We ran GGA-PBEsol on a neutral V-on-In antisite (site 1 of 2) in ZnIn2VO6 (space group P1) (30-atom cell, from the pure elements) and found that its E_f is -1.58 eV.
We ran HSE on a neutral Pb-on-I antisite (site 1 of 3) in Pb4AsI5 (space group P-1) (30-atom cell) (remark: doubtful) and found that its net spin magnetisation per cell is 1 μB and its maximum site-projected spin moment is 0.393 μB.
When ordered CsNa0.5Li0.5Te0.25Se0.75 (space group Fmm2) is calculated with GGA-PBEsol, the B0 is 19 GPa.
When the (11-20) Ba2O2SeTeZn2 surface (space group P3m1) (4.2 Å film) is calculated with SevenNet-l3i5 (machine-learned potential), the surface formation energy is 0.33 J m-2.
When BaO6RhTe (space group P312) is calculated with GGA-PBEsol, the E_form is -1.52 eV atom⁻¹.
We ran HISS on the (001) CoNiSi surface (space group Pnma) (3.5 Å film) and found that its magnetic moment is 0.90 μB per atom.
We ran GGA-PBEsol on Sb_Fe in Fe2O3 (space group R-3c) (1 in 16) and found that its density of states N(E) averaged over approximately EF ± 0.4 eV is 0.728 states/eV per atom, its degree of spin polarisation around EF is -61.40 %, its net spin magnetisation per cell is 16.97 μB and its maximum site-projected spin moment is 3.240 μB.
We ran MS1 on CoPt (space group P4/nmm) and found that its magnetic moment is 1.14 μB per atom. Experiment gives CoPt (tetragonal, P4/mmm) a saturation moment per atom of 1.18 μB (low temperature).
When Pt3NiAl4 (space group P4/mmm) is calculated with r2SCAN+rVV10, the density of states N(E) averaged over approximately EF ± 0.4 eV is 0.376 states/eV per atom.
We ran r2SCAN+SOC on Mg substituting for Ti (6-fold site) in Ti3AlC2 (space group P63/mmc) (1 in 24) and found that its energy of substitution is 3.59 eV.
When Zr substituting for Ti (site 1 of 2) in HfTi2SiC4 (space group P3m1) (1 in 8) is calculated with GGA-PBEsol, the energy of substitution is 0.22 eV.
We ran HISS on the (11-20) ordered CdSe0.75Te0.25 surface (space group R3m) (4.4 Å film) and found that its EA is 3.41 eV.
When the (11-20) I6MnSbTl surface (space group P312) (7.5 Å film) is calculated with GGA-PBEsol, the EA is 4.09 eV.
We ran HSE12s on the (11-20) CoCuP2Sr2 surface (space group P-6m2) (7.8 Å film) and found that its EA is 2.27 eV.
We ran HSE on a neutral Zn vacancy in LaIrZn (space group Pnma) (24-atom cell, from the pure elements) (remark: doubtful: it includes the strain energy of another functional's geometry) and found that its E_f is 1.59 eV.
When Cu substituting for Co (next to 12 Co) in IrCo7 (space group Fm-3m) (1 in 28) is calculated with HSE (remark: doubtful: it includes the strain energy of another functional's geometry), the energy of substitution is 0.54 eV.
We ran r2SCAN+rVV10 on CrNi5 (space group P4/mmm) (remark: doubtful) and found that its magnetic moment is 0.57 μB per atom.
We ran r²SCAN on Hf3N4Nb (space group R-3m) and found that its cell length a is 3.186 Å, its lattice parameter c is 31.10 Å, its density is 12.47 g/cm3, its mean nearest-neighbor separation is 2.236 Å and its separation of the closest pair of atoms is 2.210 Å.
When a nanosheet of ordered InTe0.25Se0.375S0.375 (space group Cm) (2 layers) is calculated with r2SCAN+D3(BJ)-ATM, the cleavage energy is 0.23 J m-2.
We ran WC on Co3Mn3Ni4 (space group P4mm) and found that its density of states N(E) averaged over approximately EF ± 0.4 eV is 1.571 states/eV per atom, its degree of spin polarisation around EF is 3.15 % and its maximum site-projected spin moment is 1.816 μB.
We ran HSE on the (100) surface of CdSnZn2Te4 (space group C2/m) (13.7 Å film) (remark: doubtful) and found that its WF is 4.62 eV.
We ran MS1 on In_As^0 in ordered In0.5Ga0.5As0.25Sb0.75 (space group Amm2) (32-atom cell, from the pure elements) (remark: doubtful: it includes the strain energy of another functional's geometry) and found that its E_f is 1.27 eV.
When stannite Cu2ZnSiTe4 (space group I-42m) is calculated with HSE, the computed widest band gap in the vicinity of the Fermi level is 1.043 eV and the computed occupied-unoccupied gap is 1.043 eV. As measured, it has a band gap of 1.47 eV (stannite, 300 K, direct).
We ran r²SCAN on Fe_Au (4-fold site) in Au3Ni3Te8 (space group R-3m) (1 in 6) (remark: doubtful) and found that its energy of substitution is 0.26 eV.
When Ni_Fe^0 (next to 4 Ni and 8 Pd) in Fe2MnNi5Pd4 (space group P4mm) (48-atom cell, from the pure elements) is calculated with GGA-PBEsol, the E_f is 0.47 eV.
We ran HSE on BaNb2O6 (space group C2/m) and found that its computed energy gap is 5.08 eV. In the lab, BaNb2O6 (C2221) shows a band gap of 3.77 eV (powder, diffuse reflectance).
We ran MACE-MPA-0 (machine-learned potential) on Mo2NbS10W2 (space group Cm) (remark: doubtful: it includes the strain energy of another functional's geometry) and found that its E_form is -0.87 eV atom⁻¹.
When the (11-20) surface of LaPtPdIn (space group P-6m2) (4.6 Å film) is calculated with GGA-PBEsol, the WF is 3.53 eV.
We ran r²SCAN on Pb_Ge in ordered Ge1.5Si1.5N4 (space group P-6) (1 in 6) and found that its optical absorption threshold at 10 per micron is 4.142 eV, its R at 589 nm is 14.42 %, its refractive index at 589 nm is 2.225, its k (589 nm) is 0.000, its refractive index at 193 nm is 2.570 and its k (193 nm) is 0.650.
When Te_S^0 (site 6 of 7) in ordered MoVS3.5Te0.5 (space group P3m1) (36-atom cell) is calculated with rVV10, the degree of spin polarisation around EF is -24.19 %, the net spin magnetisation per cell is 4.845 μB and the maximum site-projected spin moment is 0.798 μB.
When the (010) GaNaO2 surface (space group Pna21) (7.2 Å film) is calculated with HSE, the mean nearest-neighbor separation is 1.899 Å, the separation of the film's two opposite outermost atomic planes is 5.892 Å and the separation of the closest pair of atoms is 1.727 Å.
We ran Buckingham (force field) on brookite TiO2 (space group Pbca) and found that its V/N is 10.6 A^3/atom. Experimentally, it has a volume of 10.72 Å³/atom (diffraction).